In2Ga2P3As [P1] / HSE06 / computed width of the largest electronic gap close to EF 1.246 eV / computed energy gap between occupied and unoccupied states 1.246 eV
Ga4TeSe3 [Pmn21, #31], V_{Se}⁰ defect (site 1 of 3), supercell size: 32 atoms / MN12-SX / computed width of the largest electronic gap close to EF 0.822 eV / computed energy gap between occupied and unoccupied states 0.822 eV
Ba4Au2AsP [P2/m, #10], Cd_{Au} defect (site 1 of 2), on 1 of 8 sublattice sites / LDA / computed width of the largest electronic gap close to EF 0.430 eV / computed energy gap between occupied and unoccupied states 0.000 eV
B20 ruthenium monosilicide, Os_{Ru} defect, on 1 of 16 sublattice sites / GW (G0W0 from r²SCAN) / computed width of the largest electronic gap close to EF 0.423 eV / computed energy gap between occupied and unoccupied states 0.423 eV [lab value: undoped RuSi (P213): band gap = 0.31 eV (activated resistivity)]
La2ScInO6 [P21/c, #14], Pb_{In} defect, on 1 of 4 sublattice sites / evGW0@r²SCAN (remark: doubtful) / computed width of the largest electronic gap close to EF 3.784 eV
Ga6PAs5 [P31m, #157], S_{As} defect (site 2 of 2), on 1 of 15 sublattice sites / HSE06 / computed width of the largest electronic gap close to EF 1.225 eV / computed energy gap between occupied and unoccupied states 0.000 eV
Y4S3O4 [Amm2], neutral Y vacancy (site 2 of 3), 33-atom cell / BEEF-vdW / computed width of the largest electronic gap close to EF 1.303 eV / computed energy gap between occupied and unoccupied states 0.110 eV
CsKCdPb [Ama2, #40], Ba_{K} defect, Ba doping level: 25% / HSE06 / computed width of the largest electronic gap close to EF 0.391 eV / computed energy gap between occupied and unoccupied states 0.000 eV